## KBa$_{2}$Ge$_{2}$Cl in Cmmm
PBEsol results
ρ(300 K): 68.2 micro-ohm cm

## ZrNbTlC in P$\bar{6}$m2
PBEsol results
ρ(300 K): 35.8 micro-ohm cm

## TiSi (titanium monosilicide) in Cmcm
r2SCAN results
ρ(300 K): 17.0 micro-ohm cm
experimental value: TiSi (orthorhombic, Pnma): resistivity = 63 μΩ cm

## YCdSn in I4/mmm
PBEsol results
ρ(300 K): 16.3 micro-ohm cm

## CaIr$_{2}$Si$_{2}$ in I4/mmm
r2SCAN results
ρ(300 K): 11.3 micro-ohm cm

## Li$_{2}$ZnSi in P6$_{3}$/mmc
PBEsol results
ρ(300 K): 16.6 micro-ohm cm
experimental value: resistivity = 118 μΩ cm (300 K)

## BaAuIn$_{3}$ in I4mm
r2SCAN results
ρ(300 K): 17.5 micro-ohm cm

## YCuGa3 in I4mm
r2SCAN results
ρ(300 K): 18.2 micro-ohm cm

## Zr4RuOs3 in I4/mmm
PBEsol results
ρ(300 K): 4.9 micro-ohm cm

## La$_{2}$ThAl in Cmcm
PBEsol results
ρ(300 K): 173.0 micro-ohm cm

## Mg5In in P-3m1
PBEsol results
ρ(300 K): 5.4 micro-ohm cm

## Mg4AgAu2Bi in P4/mmm
r2SCAN results
ρ(300 K): 12.8 micro-ohm cm

## ThAl2 in P6/mmm
r2SCAN results
ρ(300 K): 18.8 micro-ohm cm

## AcPd$_{3}$ in Pm$\bar{3}$m
r2SCAN results
ρ(300 K): 6.9 micro-ohm cm

## PrPd5Zn2 in I4/mmm
r2SCAN results
ρ(300 K): 17.5 micro-ohm cm

## B11 TiAu in P4/nmm
PBEsol results
ρ(300 K): 15.4 micro-ohm cm

## NbVRe2 in Fm-3m
PBEsol results
ρ(300 K): 13.0 micro-ohm cm

## AlB2-type thorium disilicide
r2SCAN results
ρ(300 K): 14.6 micro-ohm cm

## HfCu$_{2}$Be$_{3}$ in P6/mmm
r2SCAN results
ρ(300 K): 16.0 micro-ohm cm

## CaGa$_{2}$ in Imma
r2SCAN results
ρ(300 K): 33.3 micro-ohm cm

## LaCd$_{3}$ in Fm$\bar{3}$m
r2SCAN results
ρ(300 K): 20.9 micro-ohm cm

## CaPd$_{3}$ in Pm$\bar{3}$m
r2SCAN results
ρ(300 K): 11.7 micro-ohm cm

## Sc2PCl2 in P-3m1
r2SCAN results
ρ(300 K): 27.1 micro-ohm cm

## BaPd2Ge in Pmmn
PBEsol results
ρ(300 K): 23.6 micro-ohm cm

## SrNiP in P$\bar{6}$m2
PBEsol results
ρ(300 K): 18.3 micro-ohm cm

## ScCoC$_{2}$ in P4/nmm
PBEsol results
ρ(300 K): 12.5 micro-ohm cm

## RhHgCd in P4/mmm
PBEsol results
ρ(300 K): 5.9 micro-ohm cm

## tetragonal NiZn
PBEsol results
ρ(300 K): 3.6 micro-ohm cm

## AcPdGe$_{2}$Si in I4mm
r2SCAN results
ρ(300 K): 15.7 micro-ohm cm

## Li$_{4}$PdH$_{4}$ in I4/mmm
PBEsol results
ρ(300 K): 24.3 micro-ohm cm

## ThS (thorium monosulfide) in Fm$\bar{3}$m
PBEsol results
ρ(300 K): 7.0 micro-ohm cm
experimental value: resistivity = 20 μΩ cm (cubic, 293 K)

## PtCu in P6$_{3}$/mmc
PBEsol results
ρ(300 K): 3.8 micro-ohm cm